Computed values

Crystal	Space group	Case	Method	Remark	Result	experiment
silver tungsten oxide (Ag4WO5)	I4/m	ε_biax = +1% in the (001) plane	DFT (r2SCAN)	-	lattice strain Δd/d0 of the (001) planes -0.400 %	-
Pd3In2	P-3m1	-	DFT (PBEsol)	-	ΔEf -0.37 eV/atom	-
Al7P5Sb2	R3m	-	optB88-vdW	-	hole effective mass (harmonic mean over directions) 0.306 m_0	-
C2Cl4N3P	Cmcm	-	r²SCAN+rVV10	-	hole effective mass (harmonic mean over directions) 1.759 m_0	-
COS	R3m	ε_biax = +2% in the (10-10) plane	DD-r²SCANH	-	calculated Eg 8.70 eV	-
indium aluminum phosphide (InAl2P3)	C2/m	-	TM	doubtful	effective mass of electrons 0.24 m_0	-
molybdenum tungsten selenide (Mo3WSe12)	Cm	-	r²SCAN+rVV10	-	median optical transition energy E_med 2.234 eV	-
intermetallic Cr3Ir	Pm-3n	external pressure of 5 GPa	DFT (LDA)	-	volume per atom 11.6 Å3/atom	Cr3Ir (Pm-3n) at ambient pressure: volume 12.71 Å³/atom (diffraction)
intermetallic Au4AgSn	C2/m	-	DFT (PBEsol)	-	ΔEf -0.08 eV/atom	-
cubic LaNiO3	-	-	hybrid DFT (HSE06)	-	density of states N(E) averaged over approximately EF ± 0.2 eV 0.205 states/eV per atom	-
ScNiCr2O6	R3	-	DFT (r2SCAN)	not the ground state	density of states N(E) averaged over approximately EF ± 0.2 eV 0.508 states/eV per atom; spin polarization near EF 100 %; maximum local spin moment 2.679 Bohr magnetons	-
scheelite LuNbO4	I41/a	-	DFT (r2SCAN)	-	ΔEf -3.43 eV/atom	-